{"formula": "orthorhombic LaS3Sc", "sg": "Pnma, No. 62", "case": "P_S", "xc": "the study of a defect (r2SCAN+rVV10, against HSE06's band edges)", "ΔH_f of the defect at E_F = E_VBM + E_g/2 in its most favorable growth limit [eV]": 1.15, "peak emission energy E_em [eV]": 0.41, "classical carrier capture barrier ΔE_b [eV]": 0.04}
{"formula": "orthorhombic sodium orthovanadate (Na3VO4)", "sg": "Pmn21, No. 31", "case": "ion: Na, by: vacancy", "xc": "the learned potential PET-MAD (on structures that it relaxed and DFT didn't)", "MLIP energy barrier for sodium migration via the vacancy mechanism [eV]": 0.44, "3D percolation barrier for sodium vacancy hopping, computed with a machine-learning force field (MLFF) [eV]": 0.62}
{"formula": "Ag3Pd layer on the (111) face of palladium held at 150 °C", "xc": "RPBE adsorption energies and vibrations in a desorption rate by detailed balance", "desorption temperature (T_d) [K]": 332}
{"formula": "GaSb grown at 400 °C (anion share 0.5) with Zn at a doping level of 10^19.27 cm⁻³", "xc": "VASP (PBEsol with hybrid band edges)", "log10 of the free hole concentration p in cm⁻³": 19.27, "log₁₀(compensating charge density/cm⁻³)": 13.85, "log10 concentration at the solubility limit (at./cm³)": 19.96, "dopant chemical potential relative to saturation [eV]": -0.240}
{"formula": "fcc copper(111) slab", "measured": "work function 4.86 eV (single crystal, (111) face, photoelectric)", "xc": "DFT (r2SCAN)", "electron work function [eV]": 4.87}
{"formula": "CeNiGa2", "sg": "Cmcm", "xc": "DFT (r2SCAN)", "heat of formation [eV per atom]": -0.64}
{"formula": "orthorhombic Ag2Br4Cd", "sg": "Imma, No. 74", "xc": "DFT (r2SCAN)", "magnetic moment per atom [μB/atom]": 0.00}
{"formula": "ZnSiCl", "sg": "P-3m1", "xc": "hybrid DFT (HSE06)", "calculated E_gap [eV]": 1.52}
{"formula": "tetragonal B2Co2Dy", "sg": "I4/mmm, No. 139", "xc": "DFT (r2SCAN)", "heat of formation [eV per atom]": -0.54}
{"formula": "Ba2TeSe", "sg": "R-3m", "xc": "r2SCAN+rVV10", "density [g/cm³]": 5.06, "energy relative to the most stable decomposition products [meV per atom]": 12, "E_coh per atom [eV per atom]": 4.66}
{"formula": "rhombohedral Bi2KO6Rb", "sg": "R3, No. 146", "case": "gap: HSE06, wavelength: 589, thickness: 500", "xc": "DFT (r2SCAN)", "calculated Kane energy at the minimum direct band gap [eV]": 0.03}
{"formula": "sample of ZnTe grown at 1000 °C (anion share 1) with 10^20.3 Li and 10^19.5 S dopant atoms per cubic centimeter", "xc": "Our DFT code (r2SCAN)", "log10 of the free hole concentration p in cm⁻³": 20.27, "log₁₀(compensating charge density/cm⁻³)": 18.26, "log10 concentration at the solubility limit (at./cm³)": 20.76, "dopant chemical potential relative to saturation [eV]": -0.163}
{"formula": "SiO2: α-quartz with 1 N and 1 O added, in charge state −2, structure 5c9a3c", "xc": "Our DFT code (PBEsol)", "E − E_start [eV]": -0.29}
{"formula": "tetragonal Ag2BaSe4Si", "sg": "I-42m, No. 121", "xc": "DFT (r2SCAN)", "mean atomic volume [Å³/atom]": 26.3}
{"formula": "tetragonal Ga2SeTeZr2", "sg": "P4mm, No. 99", "xc": "r2SCAN+rVV10", "magnetic moment per atom [μB/atom]": 0.00}
{"formula": "tetragonal Ga5NiU", "sg": "P4/mmm, No. 123", "measured": "volume 17.32 Å³/atom (diffraction)", "xc": "DFT (r2SCAN)", "mean atomic volume [Å³/atom]": 17.3}
{"formula": "scheelite-type calcium molybdate", "measured": "band gap 3.87 eV (powder, optical band gap)", "xc": "evGW0 from r2SCAN", "minimum vertical QP gap in eigenvalue-only self-consistent GW with fixed W (evGW0) [eV]": 5.99}
{"formula": "hexagonal CuNi4Sc", "sg": "P-6m2, No. 187", "xc": "DFT (r2SCAN)", "mean atomic volume [Å³/atom]": 12.7}
{"formula": "cubic MgSe4Y2", "sg": "Fd-3m, No. 227", "xc": "DFT (r2SCAN)", "mean atomic volume [Å³/atom]": 28.1}
{"formula": "Ge_(1−x)Si_x (x = 10%) doped with 10^20.47 cm⁻³ Ga and grown at 900 °C", "xc": "HSE (25% exact exchange in Si, 33% in Ge) defect energies with mass action", "log10 of the free hole concentration p in cm⁻³": 20.47}
{"formula": "YAuSb", "sg": "F-43m", "xc": "r2SCAN+rVV10", "density [g/cm³]": 8.84, "energy relative to the most stable decomposition products [meV per atom]": 205, "E_coh per atom [eV per atom]": 4.45, "DOS at the Fermi level [per eV per atom]": 0.67}
{"formula": "marcasite-type iron diphosphide", "xc": "DFT (r2SCAN)", "calculated smallest valence-to-conduction band separation at the same k-point [eV]": 0.90}
{"formula": "RbI5", "sg": "Cc", "xc": "r2SCAN+rVV10", "magnetic moment per atom [μB/atom]": 0.00}
{"formula": "CsCl-type thorium monotelluride", "xc": "DFT (PBE)", "heat of formation [eV per atom]": -1.09}